Simulation summary

Compound; Space group; System; Theory; Result; measured
tantalum niobium vanadium oxide Ta2NbVO10; Cm, no. 8; -; WC; computed smallest direct gap 1.204 eV; -
Cl3GeRb; Cmcm, no. 63; -; HSE; "computed smallest direct gap 3.509 eV; relative energy vs. the R-3 polymorph 57.23 meV/atom"; Cl3GeRb (P21/m): optical gap 3.9 eV (powder, UV-visible absorption edge)
LaTaO4; I41/a; at 20 GPa; r²SCAN; computed smallest direct gap 5.103 eV; -
In4AlP2Sb3; C2; +1.8% shear strain between [001] and [010]; GGA-PBEsol; computed smallest direct gap 0.282 eV; -
beryllium zinc telluride BeZnTe2; I-42d, no. 122; -; GGA-PBEsol; computed smallest direct gap 2.005 eV; -
AlKO4Si; I-4, no. 82; -1.5% biaxial strain in the (001) plane; HSE; "computed smallest direct gap 6.492 eV; median optical transition energy 15.36 eV; ΔE vs. the undeformed cell 2.523 meV/atom; average in-plane stress (tensile positive) -1.562 GPa"; -
Ca2GeSiSr2; Imma, no. 74; +3% biaxial strain in the (001) plane, other dimensions held; GGA-PBEsol; computed smallest direct gap 0.540 eV; -
La2O7Si2; C2/m, no. 12; -; HSE; computed smallest direct gap 6.347 eV; -
Cl4F2SnTl2; C2/m, no. 12; -1% biaxial strain in the (001) plane; HSE; computed smallest direct gap 4.479 eV; -
lead mercury zinc selenide PbHgZnSe3; P3m1, no. 156; -; TASK; computed smallest direct gap 1.665 eV; -
Ge4SSeTe2; C2/m, no. 12; -; HSE; computed smallest direct gap 0.392 eV; -
RuGa2 intermetallic; Fddd, no. 70; -0.5% biaxial strain in the (001) plane; HSE; "computed smallest direct gap 1.504 eV; ΔE vs. the undeformed cell 0.673 meV/atom; average in-plane stress (tensile positive) -1.643 GPa"; -
Bi2GeSe4; -; freestanding sheet; HSE12s; computed smallest direct gap 0.730 eV; -
Cl2HgSSb2Se; Cm, no. 8; -2% biaxial strain in the (100) plane; HSE; computed smallest direct gap 1.859 eV; -
CaZnOTe; P63mc; -; DD-r²SCANH; computed smallest direct gap 2.957 eV; -
C6H12Cl2HgN4O3; P-1, no. 2; -; r²SCAN+rVV10; computed smallest direct gap 3.333 eV; -